We ran GGA-PBEsol on a substitutional Pb impurity at the As site in AsFe$_3$ (Pm$\bar{3}$n) (1 out of 8) and found that its length of lattice vector a is 4.580 Å, its average bond length at the dopant site (12 nearest neighbors) is 2.676 Å and its relative change in volume per atom is 2.647 %.
When Al3GaTeSeS2 (Pm) is calculated with HSE06, the m$_h$* (harmonic average over directions) is 0.948 m0.
We ran r²SCAN on a substitutional Zr impurity at the La site in double perovskite GeLa$_2$MgO$_6$ (1 out of 6) and found that its length of lattice vector a is 5.504 Å, its cell length c is 13.32 Å, its average bond length at the dopant site (3 nearest neighbors) is 2.210 Å and its relative change in volume per atom is -0.737 %.
When a substitutional P impurity at the S site (site 4 of 10) in Hf$_2$NbS$_{10}$Zr$_2$ (P3m1) (1 out of 30) is calculated with r²SCAN+D3(BJ), the length of lattice vector a is 3.597 Å, the cell length c is 29.09 Å, the average bond length at the dopant site (3 nearest neighbors) is 2.552 Å and the relative change in volume per atom is -0.737 %.
When vacancy-ordered double perovskite Br$_6$Rb$_2$Sn (Fm$\bar{3}$m) is calculated with PET-OMat-S+D3(BJ) (machine-learned potential), the volume per atom is 34.1 Å³ per atom.
When N substituting for O (next to 1 Fe) in K2NaFeO3 (Cmme) (1 in 12) is calculated with AM05 (remark: doubtful: it includes the strain energy of another functional's geometry), the substitution energy is 3.77 eV.
We ran HSE06 on rock-salt ORa(110) (4.0-Å-thick slab) and found that its average nearest-neighbor distance ⟨d$_{NN}$⟩ is 2.479 Å, its film thickness measured between the outermost atomic centers is 1.956 Å and its separation of the closest pair of atoms is 2.479 Å.
Measurements on ScFeO3 (R3c) find an ordered moment of 3.71 μB (for Fe, 5 K, neutron powder diffraction). When ScFeO3 (Pnma) is calculated with GGA-PBEsol, the near-Fermi-level density of states (DOS, window half-width ≈ 0.4 eV) is 0.503 states/eV per atom, the degree of spin polarisation around E$_F$ is -88.01 % and the maximum site-projected spin moment is 0.851 μB.